Within Stillinger-Weber (force field), ordered ZnS0.5Se0.5 in P-4m2, No. 115 ((110)-plane biaxial strain: +1.5%, cell clamped out of plane) is found to have an energy relative to the unstrained cell of 5.627 meV/atom and a mean in-plane stress, positive in tension of 2.723 GPa.
Within DFT (PBEsol), lead metagermanate in Cm, No. 8 (-1% uniaxial deformation along [100]) (remark: doubtful: the gap is so narrow that the bands may be crossed or inverted) is found to have a calculated smallest direct gap of 0.594 eV.
Within r2SCAN meta-GGA, Fe2CoNi in P4/mmm is found to have a density of states within about 0.4 eV of the Fermi level of 0.797 states/eV per atom, a spin polarisation near the Fermi level of -67.78 % and a largest spin moment on one atom of 3.002 μB.
HfZrTi2O8 in Pmmm was studied in PET-OMat-S (machine-learned potential), where its volume equals 11.8 Å³/atom.
ordered Ge0.3Si0.7 in Cm, No. 8 was studied in DFT-LDA (remark: without LO-TO splitting), where its highest zone-center phonon frequency equals 500 cm-1. When Ge0.3Si0.7 (alloy, Fd-3m) is measured, the highest zone-centre phonon is 499 cm⁻¹ (film, Raman).
ScTlSe2 in R-3m (-1.2% uniaxial strain along [0001]) was studied in DFT (PBEsol), where its volume equals 24.9 Å³/atom.
A 2D sheet of molybdenum disulphide (+1.6% in-plane uniaxial strain perpendicular to the shortest lattice vector) was studied in DFT (PBEsol) (remark: without LO-TO splitting), where its highest zone-center phonon frequency equals 470 cm-1.
Ta2WMoSe8 in P3m1 (+1.5% biaxial strain in the (0001) plane) was studied in DFT-LDA (remark: doubtful), where its density of states within about 0.4 eV of the Fermi level equals 0.355 states/eV per atom.
cubic KTO ((001)-plane biaxial strain: +2%, cell clamped out of plane) was studied in DFT (PBEsol), where its calculated band gap equals 1.95 eV. When KTaO3 (Pm-3m) is measured, the band gap is 3.5 eV (n-type).
GaIn5N6 in Amm2, No. 38 was studied in r2SCAN meta-GGA, where its density equals 7.063 g/cm³, its mean distance to the nearest neighbour equals 2.100 Å, its lattice constant a equals 4.850 Å, its lattice constant b equals 3.674 Å, its lattice constant c equals 19.21 Å and its mean distance from the In site to its 5 nearest neighbours equals 2.260 Å.
MgZn5O6 in Cm, No. 8 (-3.6% isotropic strain within the (001) plane) was studied in DFT (PBE), where its mean electron effective mass equals 0.18 m_e.
VTa2NbN4 in P3m1 (at 6 GPa) was studied in DFT (PBE), where its volume equals 12.2 Å³/atom.
Within DFT-LDA, AgAu5Sn2 in Pm (on the lattice of AgCu5Sn2) is found to have a density of states within about 0.2 eV of the Fermi level of 0.236 states/eV per atom.
Within PET-OMAD-S (machine-learned potential), Mg2GeSiN4 in P21 (+0.5% biaxial strain in the (010) plane) is found to have an energy relative to the unstrained cell of 0.668 meV/atom and a mean in-plane stress, positive in tension of 1.807 GPa.
zinc metavanadate in C2, No. 5 (+1% uniaxial deformation along [001]) was studied in DFT (PBE), where its mean electron effective mass equals 3.24 m_e.
Within LDA (VWN), L10 PtFe (pressure: 3 GPa) is found to have a density of states within about 0.4 eV of the Fermi level of 1.261 states/eV per atom and a largest spin moment on one atom of 2.808 μB. In experiments on PtFe (P4/mmm), the ordered moment is 2.8 μB (for Fe, by neutron diffraction, on a bulk sample).